{"compound": "TiCo2Bi", "space_group": "Fm-3m, #225", "method": "DFT (LDA)", "lowest optical-branch frequency at the BZ center (negative for an imaginary mode) [cm⁻¹]": -91.48}
{"compound": "RuCo2NiSi8", "space_group": "C2/m", "method": "DFT-PBEsol", "density of states within about 0.4 eV of the Fermi energy [states/eV per atom]": 0.359}
{"compound": "SiO2", "space_group": "Ima2", "system": "+0.8% biaxial strain in the (001) plane", "method": "non-SCC DFTB (tight binding)", "elastic strain energy [meV per atom]": 0.913, "mean biaxial stress (tension positive) [GPa]": 1.086}
{"compound": "Zr3MoTi4Si8", "space_group": "Pmm2, #25", "method": "DFT-r2SCAN", "remark": "doubtful: it includes the strain energy of another functional's geometry", "enthalpy of formation [eV/atom]": -0.44}
{"compound": "Cs2SnGeBr6", "space_group": "P4/mmm, #123", "system": "shear strain of +0.75% between the [100] and [001] directions", "method": "DFT-PBEsol", "elastic strain energy [meV per atom]": 0.038, "shear stress [GPa]": 0.048}
{"compound": "Ga3As2Sb", "space_group": "Cm", "method": "DFT-PBEsol", "enthalpy of formation [eV/atom]": -0.23}
{"compound": "Hf5As5O2", "space_group": "C2/m, #12", "method": "SevenNet-0 (machine-learned potential)", "lowest optical-branch frequency at the BZ center (negative for an imaginary mode) [cm⁻¹]": 30.16}
{"compound": "PbMg3Se2Te2", "space_group": "Cm, #8", "method": "DFT-PBEsol", "harmonic average of the effective mass of holes over crystal directions [m₀]": 0.674}
{"compound": "LaAs", "space_group": "F-43m", "method": "DFT-PBE", "G_VRH [GPa]": 3.96, "polycrystalline Young's modulus (Hill) [GPa]": 11.53, "E − E_rocksalt [meV per atom]": 487.4}
{"compound": "rutile TiO2", "space_group": "P42/mnm", "system": "-2.4% uniaxial strain along [001], other dimensions held", "method": "DFT-r2SCAN", "lowest optical-branch frequency at the BZ center (negative for an imaginary mode) [cm⁻¹]": 118.0, "average high-frequency dielectric constant": 6.884, "orientationally averaged refractive index in the long-wavelength limit": 2.624, "experimental value": "unstrained TiO2 (rutile, P42/mnm): electronic permittivity = 7.33 (low temperature), refractive index = 2.6 (single crystal, at 1000 nm)"}
{"compound": "cadmium(II) chloride", "system": "2D sheet", "method": "PBE+D3", "average in-plane Young's modulus Y2D [N/m]": 27.61}
{"compound": "TaMoO4", "space_group": "Cmmm", "method": "DFT-PBEsol", "volume per atom [A^3/atom]": 11.3}
{"compound": "Hg6ZnSeTe6", "space_group": "R3m, #160", "system": "(0001) plane strained biaxially by +2%", "method": "Stillinger-Weber (force field)", "volume per atom [A^3/atom]": 32.7}
{"compound": "Zn2SnSiO6", "space_group": "R3, #146", "method": "MACE-MPA-0 (machine-learned potential)", "volume per atom [A^3/atom]": 10.2}
{"compound": "zinc-blende BP", "space_group": "F-43m", "system": "-1.5% biaxial strain in the (001) plane", "method": "B3LYP", "theoretical energy band gap [eV]": 2.50, "experimental value": "unstrained BP (F-43m): band gap = 2.0 eV (300 K)"}
{"compound": "SiGeN2F2", "space_group": "Cmmm, #65", "system": "at 4.5 GPa", "method": "PBE+D3(BJ)", "remark": "doubtful", "theoretical minimum direct band gap [eV]": 1.521}